{"formula": "tetragonal hafnium zirconium oxide (Hf3ZrO8)", "sg": "I-42m", "xc": "PBE", "calculated direct band gap [eV]": 4.506}
{"formula": "hexagonal zinc tin nitride (ZnSnN2)", "sg": "P-6m2", "xc": "PET-OMAD-S (machine-learned potential)", "remark": "doubtful: it includes the strain energy of another functional's geometry", "enthalpy of formation [eV atom⁻¹]": 0.62}
{"formula": "rhombohedral scandium indium gallium selenide (Sc2InGaSe6)", "sg": "R3", "xc": "vdW-DF-cx", "incompressibility [GPa]": 68}
{"formula": "CsCl-type CsBr", "sg": "Pm-3m", "case": "+2.4% biaxial strain in the (110) plane", "lab value": "unstrained CsBr (Pm-3m): electronic permittivity 2.78", "xc": "PBEsol", "lowest ω_opt(Γ) (< 0 if imaginary) [cm⁻¹]": 54.10, "ε_∞ (isotropic average)": 3.117}
{"formula": "FeNiPBr", "sg": "P3m1", "xc": "MACE-MPA-0 (machine-learned potential)", "remark": "without LO-TO splitting", "highest phonon wavenumber at q = 0 (without LO–TO splitting) [cm⁻¹]": 285}
{"formula": "tetragonal Ca2WTeO8", "sg": "I-4", "xc": "PBE", "remark": "doubtful: it includes the strain energy of another functional's geometry", "enthalpy of formation [eV atom⁻¹]": -2.19}
{"formula": "TaRuC2", "sg": "P-6", "xc": "r2SCAN", "enthalpy of formation [eV atom⁻¹]": 0.35}
{"formula": "trigonal Ga4TeSeS2", "sg": "P3m1", "case": "-3% (0001) biaxial strain, out-of-plane dimension fixed", "xc": "PBE0", "calculated band gap E_g [eV]": 1.41}
{"formula": "CdHgZnS3", "sg": "P3m1", "xc": "PBE", "directional harmonic mean hole mass ⟨1/m_h*⟩⁻¹ [mₑ]": 0.198, "Voigt–Reuss–Hill shear modulus [GPa]": 19.49, "aggregate Young's modulus Y (VRH) [GPa]": 52.39, "C11 [GPa]": 83.47, "C12 [GPa]": 39.98}
{"formula": "tetragonal cadmium mercury selenide (CdHgSe2)", "sg": "P-4m2", "case": "+1% (001) biaxial strain, out-of-plane dimension fixed", "xc": "SevenNet-l3i5+D3(BJ) (machine-learned potential)", "total energy per atom referenced to zero strain [meV/atom]": 1.833, "mean in-plane stress σ_∥ (positive = tensile) [GPa]": 0.982}
{"formula": "monoclinic gallium aluminum oxide (Ga3AlO6)", "sg": "Cm", "case": "biaxial ε_∥ = -2.4%, (100) plane", "xc": "MACE-MPA-0 (machine-learned potential)", "total energy per atom referenced to zero strain [meV/atom]": 9.625, "mean in-plane stress σ_∥ (positive = tensile) [GPa]": -6.157}
{"formula": "ZrCoP", "sg": "F-43m", "xc": "r2SCAN", "incompressibility [GPa]": 179}
{"formula": "hexagonal Y4As2Te3", "sg": "P-6m2", "xc": "PBE", "remark": "doubtful: the cell is unstable against strain in DFT", "C11 [GPa]": 25.62, "C12 [GPa]": 107.5, "C13 [GPa]": 18.09, "C33 [GPa]": 81.49, "C44 [GPa]": 10.05}
{"formula": "Sc2BGe2", "sg": "I4/mmm", "xc": "SevenNet-0 (machine-learned potential)", "remark": "doubtful: it relaxed to a cell whose proportions differ from the given one's by over 8%; without LO-TO splitting", "highest phonon wavenumber at q = 0 (without LO–TO splitting) [cm⁻¹]": 864}
{"formula": "δ-NbNi3", "lab value": "volume 12.32 Å³/atom (diffraction)", "xc": "PET-MAD-S 1.6 (machine-learned potential)", "atomic volume [Å3/atom]": 12.1}
{"formula": "trigonal lanthanum yttriate (LaYO3)", "sg": "P3m1", "xc": "HSE06", "calculated direct band gap [eV]": 5.948}
{"formula": "InGaSeTe", "sg": "P-3m1", "case": "-1% biaxial strain in the (0001) plane", "xc": "PBE+D3(BJ)", "lattice strain perpendicular to the (0001) planes [%]": 0.781}
{"formula": "monoclinic magnesium tin oxide (Mg5Sn2O7)", "sg": "C2/m", "xc": "PBEsol", "enthalpy of formation [eV atom⁻¹]": -2.19}
{"formula": "Ca2CoAg", "sg": "P4/mmm", "case": "+2% biaxial strain in the (001) plane, other dimensions held", "xc": "PBEsol", "net magnetization [μB per atom]": 0.18}
{"formula": "TaPt3Se8", "sg": "P2/m", "case": "+3.6% biaxial strain in the (100) plane", "xc": "PBE+D3(BJ)", "remark": "doubtful: the average over energy may be far from the value at the Fermi level itself, and can even change the other way", "electronic DOS in a window of about ±0.4 eV centered on the Fermi energy [states/eV per atom]": 0.398}
{"formula": "WZ aluminium arsenide", "lab value": "AlAs (F-43m): formation enthalpy -116.32 kJ/mol, or -0.60279 eV/atom (298.15 K)", "xc": "r2SCAN+rVV10", "enthalpy of formation [eV atom⁻¹]": -0.60}
{"formula": "trigonal TiSiC2", "sg": "P3m1", "case": "uniaxial strain ∥ [0001]: -0.5%", "xc": "PBEsol", "remark": "without LO-TO splitting", "highest phonon wavenumber at q = 0 (without LO–TO splitting) [cm⁻¹]": 721}
{"formula": "tetragonal Pb3STe2", "sg": "I4/mmm", "case": "uniaxial strain ∥ [001]: +2.4%", "xc": "PBEsol", "mean transverse strain ε_trans [%]": -0.173}
{"formula": "orthorhombic intermetallic CoCu", "sg": "Pmmn", "xc": "PBEsol", "remark": "doubtful", "Fermi-surface average of v_F [10⁵ m/s]": 3.040}
{"formula": "orthorhombic cobalt monophosphide (CoP)", "sg": "Pnma", "lab value": "volume 11.66 Å³/atom (diffraction)", "xc": "SevenNet-0 (machine-learned potential)", "atomic volume [Å3/atom]": 11.5}
{"formula": "rhombohedral scandium gallium arsenide (ScGaAs2)", "sg": "R-3m", "xc": "optB88-vdW", "enthalpy of formation [eV atom⁻¹]": -0.55}
{"formula": "SnSi4Ge5", "sg": "R3m", "xc": "PET-OMAD-S (machine-learned potential)", "incompressibility [GPa]": 69}
{"formula": "tetragonal Zr2N2O", "sg": "I4/mmm", "xc": "PBEsol", "elastic Debye temperature θ_D [K]": 388.6}
{"formula": "rhombohedral silver(I) orthoborate (Ag3BO3)", "sg": "R32", "xc": "WC", "calculated band gap E_g [eV]": 0.00}
{"formula": "monoclinic Fe3OF5", "sg": "C2/m", "xc": "r2SCAN", "net magnetization [μB per atom]": 0.07}
{"formula": "monoclinic Si3Ge3N8", "sg": "Pm", "case": "biaxial ε_∥ = +2.25%, (010) plane", "xc": "PBEsol", "first-shell Si bond distance (max.) [Å]": 1.793, "lattice strain perpendicular to the (010) planes [%]": -0.923}
{"formula": "cubic mercury(II) telluride", "sg": "F-43m", "case": "under 1 GPa pressure", "lab value": "HgTe (zinc blende, F-43m): highest zone-centre phonon 116 cm⁻¹ (film, 1.5 K, resonant Raman scattering)", "xc": "PBE", "remark": "without LO-TO splitting", "highest phonon wavenumber at q = 0 (without LO–TO splitting) [cm⁻¹]": 105}